Compound; Space group; Theory; Volume per atom [Å³/atom]; lab value
LiZrAlC2; P2/m; r2SCAN; 11; -
Ba3Fe4O12; Im-3m; r2SCAN; 12; -
Er2HfSeS4; Pnma; r2SCAN; 20; -
V3Ru5CuGe; Cm; r2SCAN; 13; -
Sr2YbNb4O8Te; P21/m; PBEsol; 15; -
NaPbPt6O8; Pm-3; PBEsol; 12; -
lithium niobate-type magnesium titanium trioxide; -; r2SCAN+U; 10; MgTiO3 (R-3): volume = 10.26 Å³/atom (diffraction)
Mg2ZrTa2O9; R-3c; HSE06; 12; -
Ir2Si; Fm-3m; LDA; 14; -
Cu2SiO3; Pmmn; r2SCAN; 10; -
Hf(TeO3)2; P2_1/c; r2SCAN+rVV10; 18; -
CsRb4SnP3; C2/m; r2SCAN+rVV10; 33; -
aluminium monoxycarbide; I-42d; HSE06; 11; -
copper aluminium disulphide; Pna2_1; HSE06; 19; CuAlS2 (I-42d): volume = 18.57 Å³/atom (diffraction)
InSiAsS; R3m; r2SCAN+rVV10; 25; -
HfTaN2; P6_3/mmc; r2SCAN; 11; -
Cs2Co3NbS4; C222; r2SCAN; 21; -
NaAgGaAlO4; P2/m; r2SCAN+rVV10; 11; -
Lu4Al2O9; P21/c; r2SCAN; 13; -
cadmium gallium oxide spinel; -; r2SCAN; 11; -
Ra2YBiO6; Fm-3m; r2SCAN; 16; -
Be13SnTe14; P3m1; r2SCAN+rVV10; 23; -
TaWC2; P6_3/mmc; r2SCAN; 11; -
TcGe; P213; r2SCAN; 14; -